Calculated properties

Nb4WMo (P-3m1)
functional: SG4
volume: 17 Å³ per atom

ZrSnPt3Se10 (P3m1)
functional: HSE06+D3(BJ)
volume: 21 Å³ per atom

tricalcium silicate (P-43m)
functional: MACE-MPA-0 (machine-learned potential)
volume: 14 Å³ per atom
observed: Ca3SiO5 (Cm): volume 13.36 Å³/atom (diffraction)

SnGe2Si2 (R3m)
functional: GFN1-xTB (tight binding)
volume: 25 Å³ per atom

ScAlN2 (P3m1)
functional: DFT (PBEsol)
volume: 12 Å³ per atom

Ta2V2WMo (P4mm)
functional: r2SCAN+rVV10
volume: 16 Å³ per atom

Zr2TaRu6Al3 (Cmmm)
functional: hybrid DFT (HSE06)
volume: 15 Å³ per atom

LaGa6AlN8 (P-42m)
functional: PET-OMAD-S (machine-learned potential)
volume: 12 Å³ per atom

BePbSn2Te4 (P2/m)
functional: PET-OMAD-S (machine-learned potential)
volume: 28 Å³ per atom

Sc2InGaN4 (R3m), +0.8% uniaxial strain parallel to [0001]
functional: DFT (PBEsol)
volume: 11 Å³ per atom

CdRhNiHg (F-43m)
functional: DFT (r2SCAN)
volume: 16 Å³ per atom

Mo6Sn2O (Fm-3m)
functional: PET-OMat-S (machine-learned potential)
volume: 16 Å³ per atom

Ti6Ga2C (Fm-3m)
functional: DFT (PBEsol)
volume: 15 Å³ per atom

PbAg2S2 (P-3m1)
functional: WC
volume: 22 Å³ per atom

Cd2HgZnS4 (P-4m2)
functional: Stillinger-Weber (force field)
volume: 24 Å³ per atom

BSiPN4 (R3), +1.5% (10-10) biaxial strain
functional: DFT (r2SCAN)
volume: 12 Å³ per atom

Au3Al2GaSe6 (C2/m)
functional: rMS-RPBEl
volume: 24 Å³ per atom

Mg2Cd2S3Se (P3m1)
functional: WC
volume: 24 Å³ per atom

Ba2ZnF6 (P-3m1), +0.75% uniaxial strain parallel to [0001]
functional: SevenNet-0 (machine-learned potential)
volume: 15 Å³ per atom

In3AlSbP3 (Pmm2)
functional: PET-OMAD-S (machine-learned potential)
volume: 26 Å³ per atom

LiAgAlGaS4 (I-4)
functional: DFT (r2SCAN)
volume: 20 Å³ per atom

Li2BaCaSb2 (P-3m1)
functional: DFT (PBEsol)
volume: 27 Å³ per atom

BaSF (C2/m)
functional: PET-MAD-S 1.6 (machine-learned potential)
volume: 23 Å³ per atom
observed: volume 22.68 Å³/atom (293 K, diffraction)

CsRb2KH4 (P4/mmm), -4.5% (001) biaxial strain
functional: DFT (r2SCAN)
volume: 26 Å³ per atom